Computed values

Crystal  Symmetry  Case  Functional  Remark  Result  experimental value
hexagonal chromium disilicide  -  under biaxial strain of -1% in the (0001) plane  r2SCAN  without LO-TO splitting  highest zone-center phonon frequency 500 cm⁻¹  unstrained CrSi2 (P6422): highest zone-centre phonon 456 cm⁻¹ (single crystal, 295 K, circularly polarised Raman)
beta-silver tetraiodocadmate  I$\bar{4}$2m  under biaxial strain of -1.2% in the (100) plane  r2SCAN  -  calculated smallest direct gap 2.258 eV  -
SnHfSi$_2$O$_7$  C2  -  r2SCAN  doubtful: two programs disagree under PBEsol  static dielectric constant 31.2  -
MgPbSeS  P1  -  LDA  -  formation energy -0.92 eV per atom  -
ordered Nb$_2$Te$_{0.5}$S$_{0.5}$  Imma  -  r2SCAN+D3(BJ)  -  mean distance from S to its 5 nearest neighbours 2.544 Å  -
HfWSe2Te2  P-6m2  on the lattice of VWSe2Te2  rVV10+SOC  -  calculated band gap 0.00 eV  -
La3YO  Pm-3m  -  PBEsol  -  volume 26.4 Å³ per atom  -
tin(II) selenide  P3m1  at the lattice parameters of SnS  LAK  -  density of states within about 0.2 eV of the Fermi level 0.084 states/eV per atom  -
Cu$_3$AlS$_4$  I$\bar{4}$2m  -  PBEsol  -  bulk modulus 93 GPa  -
IrNiSn$_4$  R$\bar{3}$m  -  PET-OMat-S (machine-learned potential)  -  volume 21.5 Å³ per atom  -
CsKCa2As2  P4mm  -  PET-OMAD-S+D3(BJ) (machine-learned potential)  without LO-TO splitting  highest zone-center phonon frequency 236 cm⁻¹  -
Mg$_3$Ni$_4$Pd$_2$Sb$_3$  Imm2  -  HSE06  -  calculated band gap 0.00 eV  -